First-principles data

Zr3AlTe (Cmcm)
functional: OFR2
D(E) averaged from about 0.2 eV below to about 0.2 eV above E_F: 0.805 states/eV per atom

LaPdPb (P-6m2), cell parameters taken from LaPdGa
functional: HSE06
D(E) averaged from about 0.2 eV below to about 0.2 eV above E_F: 0.497 states/eV per atom
average band velocity magnitude at E_F: 5.335 10⁵ m/s

V6RhGa (Pm-3), (110) plane strained biaxially by -2.25%
functional: PBEsol
D(E) averaged from about 0.2 eV below to about 0.2 eV above E_F: 1.081 states/eV per atom
strain-induced change in total energy: 15.45 meV/atom
mean in-plane normal stress in the tension-positive convention: -8.495 GPa

Sc2FeCo3 (R-3m)
functional: TM
D(E) averaged from about 0.2 eV below to about 0.2 eV above E_F: 0.702 states/eV per atom
spin polarization near the Fermi level: -31.94 %
largest local spin magnetic moment μ_spin: 2.240 Bohr magnetons

Pb5Ge2Sn3 (Imm2), -1% biaxial strain in the (010) plane
functional: r2SCAN
D(E) averaged from about 0.2 eV below to about 0.2 eV above E_F: 0.182 states/eV per atom
strain-induced change in total energy: 1.634 meV/atom
mean in-plane normal stress in the tension-positive convention: -0.626 GPa

CrPd3 (I4/mmm), (001) plane strained biaxially by -0.8%
functional: WC
D(E) averaged from about 0.2 eV below to about 0.2 eV above E_F: 1.304 states/eV per atom
spin polarization near the Fermi level: 54.11 %
largest local spin magnetic moment μ_spin: 2.660 Bohr magnetons

Fe5Al3 (Im-3m), +2% (001) biaxial strain, out-of-plane dimension fixed
functional: LDA
D(E) averaged from about 0.2 eV below to about 0.2 eV above E_F: 0.981 states/eV per atom
spin polarization near the Fermi level: -41.01 %
largest local spin magnetic moment μ_spin: 2.125 Bohr magnetons
spin-orbit-induced magnetic anisotropy energy (positive for an easy axis): 0.009 meV/atom
K_MCA (> 0 for an easy axis): 0.122 MJ/m³
local orbital moment on the most magnetic species: 0.033 Bohr magnetons

hcp Co (P63/mmc)
functional: LDA
D(E) averaged from about 0.2 eV below to about 0.2 eV above E_F: 0.817 states/eV per atom
spin polarization near the Fermi level: -63.61 %
largest local spin magnetic moment μ_spin: 1.573 Bohr magnetons
expt.: ordered moment 1.71 μB (powder, for Co)

NdScOS2 (P4/nmm)
functional: PBEsol+SOC
D(E) averaged from about 0.2 eV below to about 0.2 eV above E_F: 1.262 states/eV per atom
largest local spin magnetic moment μ_spin: 2.683 Bohr magnetons
largest orbital moment magnitude on any atom: 2.289 Bohr magnetons

Sc5Sb (Cmmm)
functional: LDA
D(E) averaged from about 0.2 eV below to about 0.2 eV above E_F: 1.690 states/eV per atom

CoNi2InSb (P-6m2), +1.5% strain along the [1-100] axis, no transverse cell relaxation
functional: PBEsol
D(E) averaged from about 0.2 eV below to about 0.2 eV above E_F: 0.891 states/eV per atom
strain-induced change in total energy: 2.382 meV/atom
uniaxial stress (tension positive): 3.390 GPa

Pt5Co2Sn (I4/mmm), cell parameters taken from Ni5Co2Sn
functional: MS-B86bl
D(E) averaged from about 0.2 eV below to about 0.2 eV above E_F: 0.474 states/eV per atom
spin polarization near the Fermi level: -24.34 %
largest local spin magnetic moment μ_spin: 1.664 Bohr magnetons

ZrWGe (P4/nmm)
functional: PBEsol
D(E) averaged from about 0.2 eV below to about 0.2 eV above E_F: 0.641 states/eV per atom

YIn2AlP4 (I4/mmm)
functional: SCAN+rVV10
D(E) averaged from about 0.2 eV below to about 0.2 eV above E_F: 0.269 states/eV per atom

ZrPt5Cu2 (I4/mmm)
functional: PBEsol
D(E) averaged from about 0.2 eV below to about 0.2 eV above E_F: 0.497 states/eV per atom
Voigt–Reuss–Hill shear modulus: 88.58 GPa
Young's modulus (Voigt–Reuss–Hill average): 236.1 GPa
elastic stiffness constant C11: 342.3 GPa
elastic stiffness constant C12: 164.9 GPa
elastic stiffness constant C13: 207.1 GPa

SnHfReS6 (P3m1)
functional: rev-vdW-DF2
D(E) averaged from about 0.2 eV below to about 0.2 eV above E_F: 0.294 states/eV per atom
spin polarization near the Fermi level: 59.79 %
largest local spin magnetic moment μ_spin: 0.782 Bohr magnetons

CaCrRh2 (P4/mmm), at 12 GPa
functional: WC
D(E) averaged from about 0.2 eV below to about 0.2 eV above E_F: 0.770 states/eV per atom
average band velocity magnitude at E_F: 3.348 10⁵ m/s
spin polarization near the Fermi level: 21.25 %
largest local spin magnetic moment μ_spin: 1.592 Bohr magnetons

Ta2Mn3Ge (R-3m), 120° spin configuration
functional: PBEsol
D(E) averaged from about 0.2 eV below to about 0.2 eV above E_F: 1.406 states/eV per atom
largest local spin magnetic moment μ_spin: 0.893 Bohr magnetons
ΔE vs. the calculation with initially parallel spins: 60.53 meV per Mn atom

SrPt2As (I-42d)
functional: PBEsol
D(E) averaged from about 0.2 eV below to about 0.2 eV above E_F: 0.336 states/eV per atom

Ru3Ga2B2 (Cmmm), cell parameters taken from Ru3Al2B2
functional: PBEsol
D(E) averaged from about 0.2 eV below to about 0.2 eV above E_F: 0.452 states/eV per atom
Voigt–Reuss–Hill shear modulus: 73.35 GPa
Young's modulus (Voigt–Reuss–Hill average): 201.4 GPa
Hill-averaged Poisson ratio: 0.373
longitudinal sound velocity v_l (polycrystalline): 6.030 km/s
transverse sound velocity v_t of the polycrystalline aggregate: 2.712 km/s

RhAgRu6 (P2/m)
functional: AM05
D(E) averaged from about 0.2 eV below to about 0.2 eV above E_F: 1.058 states/eV per atom

Nb2Ni3Co (R-3m)
functional: PBEsol
D(E) averaged from about 0.2 eV below to about 0.2 eV above E_F: 1.552 states/eV per atom

AgPt7 (R-3m), at 7.5 GPa
functional: mBEEF
D(E) averaged from about 0.2 eV below to about 0.2 eV above E_F: 1.453 states/eV per atom

BaZnPb2 (I4/mmm)
functional: vdW-DF2
D(E) averaged from about 0.2 eV below to about 0.2 eV above E_F: 0.516 states/eV per atom

TiPd (P4/nmm), cell parameters taken from TiAg
functional: PBEsol
D(E) averaged from about 0.2 eV below to about 0.2 eV above E_F: 1.160 states/eV per atom
average band velocity magnitude at E_F: 2.301 10⁵ m/s

HfRu3C (Pm-3m), (110) plane strained biaxially by -1.6%
functional: LAK
D(E) averaged from about 0.2 eV below to about 0.2 eV above E_F: 0.253 states/eV per atom

Zr5NiZn4 (P4/mmm), (001) plane strained biaxially by +1.6%
functional: r2SCAN
remark: doubtful: the average over energy may be far from the value at the Fermi level itself, and can even change the other way
D(E) averaged from about 0.2 eV below to about 0.2 eV above E_F: 0.724 states/eV per atom

NbSn (P213)
functional: LDA
D(E) averaged from about 0.2 eV below to about 0.2 eV above E_F: 0.522 states/eV per atom

Ni3Sn-type Ti3In, (0001) plane strained biaxially by +0.5%
functional: r2SCAN
D(E) averaged from about 0.2 eV below to about 0.2 eV above E_F: 0.865 states/eV per atom
strain-induced change in total energy: 0.397 meV/atom
mean in-plane normal stress in the tension-positive convention: 1.154 GPa

ScNb2Al4 (I4/mmm), cell parameters taken from LuNb2Al4
functional: HSE06
D(E) averaged from about 0.2 eV below to about 0.2 eV above E_F: 0.299 states/eV per atom

In2CO (R-3m)
functional: MGGAC
D(E) averaged from about 0.2 eV below to about 0.2 eV above E_F: 0.089 states/eV per atom

MnCo4Pt (P2/m), uniaxially strained by +3% along [100]
functional: r2SCAN
D(E) averaged from about 0.2 eV below to about 0.2 eV above E_F: 0.671 states/eV per atom
spin polarization near the Fermi level: -53.38 %
largest local spin magnetic moment μ_spin: 3.567 Bohr magnetons